Computed values

According to B1WC, Cu2InGaSe2S2 [Fmm2] (-0.75% uniaxial strain along [010]) has a calculated electronic band gap of 1.03 eV. Experimentally, Cu2InGaSe2S2 (alloy, I-42d) has a band gap of 1.56 eV (nanostructure, 295 K, optical absorption).

According to LDA, MgMn₂O₃ [Immm, orthorhombic] (with the lattice vectors of MgCu₂O₃) has an electronic DOS in a window of about ±0.4 eV centered on the Fermi energy of 0.296 states/eV per atom, a spin polarisation near the Fermi level of -4.18 % and a largest on-site spin moment of 4.478 Bohr magnetons.

According to HSE06, B₂Fe₃Pt [Fmm2, orthorhombic] has a mean atomic volume of 10.3 Å^3/atom.

At the HSE06 level, La4O [Pm-3m] (-1.6% biaxial strain in the (110) plane) shows a frequency of the lowest Γ-point optical mode (negative values denote imaginary frequencies) of 70.77 cm-1.

At the PBEsol level, CdGa₂O₄ [P-42m, tetragonal] (ε_biax = +1.2% in the (001) plane) shows a ΔE vs. the undeformed cell of 1.734 meV atom⁻¹ and an average in-plane stress (tensile positive) of 1.630 GPa.

According to LDA, V [Fddd, orthorhombic] has an electronic DOS in a window of about ±0.2 eV centered on the Fermi energy of 1.343 states/eV per atom and a Fermi velocity averaged over the Fermi surface of 3.936 10⁵ m/s.

At the MACE-MPA-0 (machine-learned potential) level, Cd8S6TeSe [Pm] shows a bulk modulus K of 46 GPa.

According to r2SCAN, Be₂Bi₃SbSi₂ [C2, monoclinic] has a crystal density of 6.436 g cm⁻³, a mean NN distance of 2.515 Å, an a of 13.35 Å, a lattice parameter b of 5.970 Å, a lattice parameter c of 5.948 Å and a conventional unit cell angle β of 116.4 °.

According to LDA, BaGeIr [P4/nmm, tetragonal] (+3% equibiaxial strain in (001), other strain components zero) has an electronic DOS in a window of about ±0.2 eV centered on the Fermi energy of 0.771 states/eV per atom.

At the evGW@r²SCAN level, HfO₃Sr [Cmcm, orthorhombic] (with the lattice vectors of SrPtO₃) shows a calculated electronic band gap of 5.14 eV. Experimentally, unstrained HfO3Sr (cubic perovskite, Pm-3m) has a band gap of 6.1 eV.

According to r2SCAN, MoP₂ [Cmc2₁, orthorhombic] has an electronic DOS in a window of about ±0.2 eV centered on the Fermi energy of 0.160 states/eV per atom.

At the LDA+U level, BNbO₄ [I-4, tetragonal] shows a frequency of the lowest Γ-point optical mode (negative values denote imaginary frequencies) of 49.17 cm-1.

According to PBEsol, GaSiTi [Cmcm, orthorhombic] (P = 12 GPa) has an electronic DOS in a window of about ±0.2 eV centered on the Fermi energy of 0.464 states/eV per atom.

At the optB88-vdW level, AlHf₄ [I4/m, tetragonal] shows an electronic DOS in a window of about ±0.2 eV centered on the Fermi energy of 1.210 states/eV per atom.

At the r²SCAN+D3(BJ) level, AgCOP [P2₁/m, monoclinic] shows a heat of formation of -0.14 eV/atom.

At the rSCAN level, PtSr₂Zn [R3m, rhombohedral] shows a heat of formation of -0.65 eV/atom.